{"formula": "beta-SbO2", "measured": "volume = 12.66 Å³/atom (diffraction)", "xc": "PBEsol+D3(BJ)", "average volume per atom [Å³ per atom]": 13}
{"formula": "trigonal Rb2GeF6", "xc": "GW (G0W0@PBE)", "calculated Eg (direct) [eV]": 10.03}
{"formula": "α-quartz SiO2", "sg": "P3121", "measured": "volume = 12.56 Å³/atom (diffraction)", "xc": "DFT-PBEsol", "average volume per atom [Å³ per atom]": 13}
{"formula": "SnPbO3", "sg": "#99", "xc": "DFT-PBEsol", "remark": "without LO-TO splitting", "highest Γ-point phonon frequency [1/cm]": 645}
{"formula": "SnGeSi3", "sg": "#160", "xc": "DFT-PBEsol", "formation energy from the elements [eV/atom]": 0.1}
{"formula": "Ni3Pd2Co3", "sg": "#6", "case": "under biaxial strain of -1% in the (001) plane", "xc": "DFT-PBE", "longest Ni–neighbour distance in the first coordination sphere [Å]": 2.655, "strain perpendicular to the (001) plane [%]": 0.761}
{"formula": "AlInPAs", "sg": "#25", "xc": "HSE03", "calculated E_gap [eV]": 1.5}
{"formula": "SnZrSSe3", "sg": "#156", "case": "under biaxial strain of +2.4% in the (0001) plane", "xc": "HSE06@PBE", "calculated Eg (direct) [eV]": 1.867}
{"formula": "cubic SnK2Cl6", "sg": "#225", "case": "uniaxially strained by +2% along [111]", "xc": "DFT-PBEsol", "strain energy per atom [meV atom⁻¹]": 0.569, "σ (uniaxial, tension positive) [GPa]": 0.425}
{"formula": "W3MoO12", "sg": "P4", "xc": "DFT-PBE", "a-axis length [Å]": 5.291, "volumetric mass density [g cm⁻³]": 6.130, "average nearest-neighbour interatomic distance [Å]": 1.823, "shortest Mo–X distance (X in the first shell) [Å]": 1.722, "longest Mo–neighbour distance in the first coordination sphere [Å]": 1.905}
{"formula": "V2Fe2Mn2O9", "sg": "#165", "xc": "DFT (r2SCAN)", "max. atomic spin moment ms [μ_B]": 4.410}
{"formula": "FeMnSr2O6", "sg": "#123", "case": "under biaxial strain of +0.75% in the (001) plane", "xc": "DFT-PBE", "max. atomic spin moment ms [μ_B]": 3.436}